Calculated properties

Neutral V_Li (4-fold site) in tetragonal LiH2N (32-atom cell) was studied in DFT-LDA, where its computed widest gap near the Fermi level equals 3.000 eV and its computed gap between filled and empty levels equals 0.000 eV.
ordered SnS1.5Se0.5 (P3m1) was studied in PBE0@PBE, where its computed widest gap near the Fermi level equals 2.000 eV and its computed gap between filled and empty levels equals 2.000 eV.
In2Al5PAs6 (P1) was studied in HSE06@PBE, where its computed widest gap near the Fermi level equals 1.714 eV and its computed gap between filled and empty levels equals 1.714 eV.
Within rev-vdW-DF2, Sc2GaN3 (P-3m1) is found to have a computed widest gap near the Fermi level of 0.823 eV and a computed gap between filled and empty levels of 0.823 eV.
Within PBE+rVV10L, a neutral N interstitial in layered hexagonal AlN (P63/mmc) (48-atom cell) is found to have a computed widest gap near the Fermi level of 2.353 eV and a computed gap between filled and empty levels of 0.518 eV. Experiment gives undoped AlN (phase not stated) a band gap of 6.2 eV (extrapolated to 0 K, Varshni fit).
Within optB88-vdW, Bi substituting for Se in SbSeI (Pnma) (1 in 8) is found to have a computed widest gap near the Fermi level of 0.741 eV and a computed gap between filled and empty levels of 0.000 eV. In experiments on undoped SbSeI (Pnma), the band gap is 1.7 eV (single crystal, indirect).
Within BLYP, Al2GeSiO7 (Cm) is found to have a computed widest gap near the Fermi level of 3.928 eV and a computed gap between filled and empty levels of 3.928 eV.
rock-salt KI was studied in GGA-PBE, where its computed widest gap near the Fermi level equals 3.847 eV and its computed gap between filled and empty levels equals 3.847 eV. In the lab, it shows a band gap of 6.3 eV (direct).
Within HSE, T2-MgAl2C2 is found to have a computed widest gap near the Fermi level of 2.517 eV and a computed gap between filled and empty levels of 2.517 eV.
Neutral V_Cd (site 1 of 5) in ordered CdS0.6Se0.4 (Cm) (30-atom cell) was studied in GGA-PBE, where its computed widest gap near the Fermi level equals 0.772 eV and its computed gap between filled and empty levels equals 0.000 eV.
Within vdW-DF-cx, a neutral P interstitial in Ca4PBiO (I4mm) (35-atom cell) (remark: doubtful: the moment doesn't fit the electron count, so bands are partly filled on this k-mesh) is found to have a computed widest gap near the Fermi level of 1.157 eV and a computed gap between filled and empty levels of 0.000 eV.
Neutral Ga_Al (site 2 of 4) in Ga3Al4P7 (R3m) (42-atom cell) was studied in r²SCAN, where its computed widest gap near the Fermi level equals 1.864 eV and its computed gap between filled and empty levels equals 1.864 eV.
Within HSE06@PBE, neutral Ga_Al in In2GaAlN4 (Pm) (32-atom cell) is found to have a computed widest gap near the Fermi level of 1.512 eV and a computed gap between filled and empty levels of 1.512 eV.
Within HSE06@PBE, a neutral S vacancy (next to 1 Cd and 3 Mg) in MgCd2ZnS4 (P3m1) (32-atom cell) is found to have a computed widest gap near the Fermi level of 2.438 eV and a computed gap between filled and empty levels of 2.438 eV.
Within GGA-PBEsol, Al4GeO8 (C2/m) is found to have a computed widest gap near the Fermi level of 3.975 eV and a computed gap between filled and empty levels of 3.975 eV.
Within r²SCAN, Hf3N2O3 (Cmcm) is found to have a computed widest gap near the Fermi level of 3.756 eV and a computed gap between filled and empty levels of 3.756 eV.
Mg2SiO4 (Fd-3m) was studied in PW91, where its computed widest gap near the Fermi level equals 5.205 eV and its computed gap between filled and empty levels equals 5.205 eV. As measured, Mg2SiO4 (forsterite, Pnma) has an optical gap of 7.5 eV (single crystal, onset of absorption, possibly excitonic, band gap may be higher, optical transmission).
P_Se (site 3 of 6) in HfSn3S2Se6 (P3m1) (1 in 18) was studied in vdW-DF-C09 (remark: doubtful), where its computed widest gap near the Fermi level equals 0.203 eV.
ordered Sc0.75In0.25N (R-3m) was studied in GGA-PBE, where its computed widest gap near the Fermi level equals 0.668 eV and its computed gap between filled and empty levels equals 0.668 eV.
Within r²SCAN, S_N (site 8 of 8) in ordered Ge0.5Si2.5N4 (Pm) (1 in 16) is found to have a computed widest gap near the Fermi level of 2.472 eV and a computed gap between filled and empty levels of 0.000 eV.
Within B3LYP, Ti_Sb (6-fold site) in Sb2Se3 (Pnma) (12.5% Ti) (remark: doubtful) is found to have a computed widest gap near the Fermi level of 0.802 eV. Experiment gives undoped Sb2Se3 (orthorhombic, Pnma) a band gap of 1.2 eV.
Within HSE, neutral Ga_In in InGaAlAs3 (Imm2) (30-atom cell) is found to have a computed widest gap near the Fermi level of 1.161 eV and a computed gap between filled and empty levels of 1.161 eV.
Within PW91, O_F in elpasolite-type Cs2AgInF6 (8.33% O) is found to have a computed widest gap near the Fermi level of 1.674 eV and a computed gap between filled and empty levels of 0.000 eV.
ordered ZnS0.5Te0.5 (R3m) was studied in HSE06@PBE, where its computed widest gap near the Fermi level equals 1.115 eV and its computed gap between filled and empty levels equals 1.115 eV. As measured, ZnS0.5Te0.5 (alloy) has a band gap of 2.36 eV.
Within GGA-PBEsol, neutral V_Si (site 1 of 2) in GeSi2N4 (P21/m) (28-atom cell) is found to have a computed widest gap near the Fermi level of 2.623 eV and a computed gap between filled and empty levels of 0.000 eV.
Al substituting for Ge in SnGeO4 (Pmn21) (1 in 4) was studied in GGA-PBE, where its computed widest gap near the Fermi level equals 1.184 eV and its computed gap between filled and empty levels equals 0.000 eV.
Neutral V_Se in InGaSSe (P-6m2) (32-atom cell) was studied in PBEsol+D3(BJ), where its computed widest gap near the Fermi level equals 0.596 eV and its computed gap between filled and empty levels equals 0.596 eV.
Within r²SCAN, zinc-blende AlP is found to have a computed widest gap near the Fermi level of 1.918 eV and a computed gap between filled and empty levels of 1.918 eV. Experimentally, AlP (F-43m) has a band gap of 2.43 eV.
Within GGA-PBE, ZnIn2S4 (Fd-3m) is found to have a computed widest gap near the Fermi level of 1.592 eV and a computed gap between filled and empty levels of 1.592 eV. In the lab, it shows a band gap of 2.4 eV (spinel, 80 K, photoluminescence and resonant Raman).
Within HSE06@PBE, neutral V_O (next to 2 Sn) in Ba2ZrSnO6 (P4/mmm) (30-atom cell) is found to have a computed widest gap near the Fermi level of 1.402 eV and a computed gap between filled and empty levels of 1.402 eV. When undoped BaZr0.5Sn0.5O3 (alloy, Pm-3m) is measured, the band gap is 4.2 eV (UV-vis diffuse reflectance at room temperature).
Within HSE06@PBE, neutral Ge_Te in SnGe3TeSe3 (Pm) (32-atom cell) is found to have a computed widest gap near the Fermi level of 0.388 eV and a computed gap between filled and empty levels of 0.099 eV.
Within r2SCAN+rVV10, Si substituting for Hf (site 2 of 2) in Hf3ZrO8 (P-4m2) (8.33% Si) is found to have a computed widest gap near the Fermi level of 4.772 eV and a computed gap between filled and empty levels of 4.772 eV.